{"compound": "Al₂ThC", "space_group": "No. 166", "method": "r2SCAN", "density of electronic states g(E) within roughly 0.4 eV on either side of the Fermi level [states/eV per atom]": 0.441}
{"compound": "MoTaN₂", "space_group": "No. 164", "system": "biaxially strained by +1.6% in the (101̄0) plane, cell otherwise fixed", "method": "BLYP", "calculated electronic band gap [eV]": 0.0}
{"compound": "β-P₄S₅", "method": "LAK", "remark": "doubtful", "electron band mass [m_0]": 0.89}
{"compound": "La2YAl3O9", "space_group": "Cmmm", "system": "+0.8% biaxial strain in the (001) plane", "method": "MACE-MPA-0 (machine-learned potential)", "atomic volume [A^3/atom]": 11}
{"compound": "GaInPAs", "space_group": "No. 160", "system": "-1% (0001) biaxial strain", "method": "r²SCAN+D3(BJ)", "strain-induced change in total energy [meV per atom]": 2.493, "⟨σ∥⟩ (tension positive) [GPa]": -1.557}
{"compound": "chalcopyrite CuGaS2", "space_group": "I-42d", "measured": "volume = 18.72 Å³/atom (diffraction)", "method": "PET-MAD-S 1.6 (machine-learned potential)", "atomic volume [A^3/atom]": 19}
{"compound": "PtRuMn₆N₂", "space_group": "No. 123", "system": "-1.5% (001) biaxial strain", "method": "PBE", "remark": "doubtful", "density of electronic states g(E) within roughly 0.2 eV on either side of the Fermi level [states/eV per atom]": 0.862, "near-EF spin polarization [%]": 28.56, "largest single-site spin moment (m_max) [Bohr magnetons]": 3.022}
{"compound": "half-Heusler BiNiLu", "space_group": "No. 216", "method": "PBE", "bulk modulus [GPa]": 83}
{"compound": "MgI₂", "space_group": "No. 137", "method": "LDA", "calculated electronic band gap [eV]": 2.8}
{"compound": "ZnMg₃O₄", "space_group": "No. 166", "system": "uniaxially strained by +0.5% along [112̄0]", "method": "PBE", "strain-induced change in total energy [meV per atom]": 0.193, "uniaxial tensile stress (negative in compression) [GPa]": 1.241}
{"compound": "InZr₂C MAX phase", "system": "uniaxially strained by -3% along [0001]", "method": "rSCAN", "calculated electronic band gap [eV]": 0.0}
{"compound": "AgAu", "space_group": "No. 187", "method": "EAM (force field)", "elastic Debye temperature θD [K]": 199.3}